CrSBr, freestanding sheet, -2.4% uniaxial strain in its plane, at right angles to a shortest lattice vector by r2SCAN meta-GGA -> conduction band minimum below the vacuum level 5.41 eV
Au$_{8}$SbAs$_{3}$ in Amm2 by SCAN (remark: doubtful: it includes the strain energy of another functional's geometry) -> heat of formation 0.13 eV/atom
La$_{4}$O$_{3}$S$_{3}$ in P2/m by DFT (PBEsol) -> heat of formation -2.68 eV/atom
InScY$_{6}$N$_{8}$ in P2/m by DFT (PBE) -> calculated energy band gap 0.53 eV
SrB$_{6}$ in Pm$\bar{3}$m, -2.4% uniaxial strain along [110], other dimensions held by DFT (PBEsol) -> ΔE vs. the undeformed cell 5.849 meV atom⁻¹, uniaxial stress σ (positive in tension) -7.479 GPa
Sc$_{2}$Ge$_{2}$Te$_{5}$ in P$\bar{3}$m1 by DFT (PBE) (remark: doubtful: it includes the strain energy of another functional's geometry) -> heat of formation -0.67 eV/atom
GeHf$_{2}$O$_{6}$ in C2 by DFT (PBE) -> unit cell dimension a 9.888 angstrom, unit-cell parameter b 6.027 angstrom, length of lattice vector c 6.397 angstrom, crystal density 4.582 g/cm^3, mean nearest-neighbour (NN) spacing 1.840 angstrom, conventional unit cell angle β 92.12 °
Ni$_{2}$Co$_{3}$Fe$_{5}$ in Cmmm by EAM (force field) -> frequency of the lowest Γ-point optical mode (negative values denote imaginary frequencies) 117.5 cm-1
FeNiP2Br2 in Pm, at 6 GPa by DFT-LDA -> D(E) averaged from about 0.2 eV below to about 0.2 eV above E$_{F}$ 0.531 states/eV per atom
Ru7Co in Pmmm by r2SCAN meta-GGA -> total magnetic moment per atom 0.26 μ_B/atom
Al$_{4}$GaP$_{5}$ in Imm2, -0.5% uniaxial strain along [010] by PBE0@PBE -> calculated energy band gap 2.86 eV
Al$_{4}$ZnMgO$_{8}$ in F$\bar{4}$3m by rigid-ion Morse (force field) -> G$_{Hill}$ 83.64 GPa, VRH Young's modulus 222.5 GPa, elastic stiffness constant C$_{11}$ 280.3 GPa, elastic stiffness constant C$_{12}$ 187.9 GPa, elastic stiffness constant C$_{44}$ 124.4 GPa, Voigt-Reuss-Hill Poisson ratio ν$_{VRH}$ 0.330
delafossite InCuO$_{2}$ by PET-OMAD-S (machine-learned potential) -> average volume per atom 13.7 Å^3/atom; vs lab value: volume 13.60 Å³/atom (diffraction)
Ta$_{3}$WSeTe$_{7}$ in Pm by PET-MAD-S 1.6 (machine-learned potential) (remark: doubtful: it includes the strain energy of another functional's geometry) -> heat of formation -0.37 eV/atom
GaInSe$_{2}$Te in R3m by optB88-vdW (remark: doubtful: it includes the strain energy of another functional's geometry) -> heat of formation -0.38 eV/atom
MoTaTi$_{2}$Si$_{4}$ in Pmm2, +0.75% biaxial strain in the (001) plane by DFT (PBE) -> unit cell dimension a 3.054 angstrom, unit-cell parameter b 8.195 angstrom, length of lattice vector c 4.872 angstrom, crystal density 6.604 g/cm^3, mean nearest-neighbour (NN) spacing 2.634 angstrom, distance from tantalum to the closest atom in its first coordination shell 2.684 angstrom
α-quartz GeO$_{2}$ by PBE0 -> calculated energy band gap 5.84 eV; vs lab value: band gap 6.6 eV (hexagonal, quartz type)
CdHgSTe in P3m1 by DFT (PBEsol) (remark: without LO-TO splitting) -> highest optical phonon frequency at Γ 257 cm-1
TiPbO$_{2}$S in P4mm by DFT (PBEsol) -> unit cell dimension a 3.803 angstrom, length of lattice vector c 5.670 angstrom, crystal density 6.463 g/cm^3, mean nearest-neighbour (NN) spacing 2.135 angstrom
Al$_{3}$Ga$_{2}$BN$_{6}$ in P3m1 by DFT (PBE) -> heat of formation -0.87 eV/atom
Al$_{2}$InN$_{2}$As in P3m1 by DFT (PBEsol) -> average volume per atom 15.8 Å^3/atom
Hf2Ag in I4/mmm by PET-MAD-S 1.6 (machine-learned potential) (remark: without LO-TO splitting) -> highest optical phonon frequency at Γ 154 cm-1
GeSi$_{5}$C$_{6}$ in P3m1, on the lattice of SnSi5C6 by r2SCAN meta-GGA -> electron effective mass 0.45 m0
high quartz (SiO$_{2}$), +1% uniaxial strain along [0001], other dimensions held by DFT (PBE) -> mean nearest-neighbour (NN) spacing 1.627 angstrom, distance from oxygen to the closest atom in its first coordination shell 1.627 angstrom, maximum distance from O to its first-shell neighbors 1.627 angstrom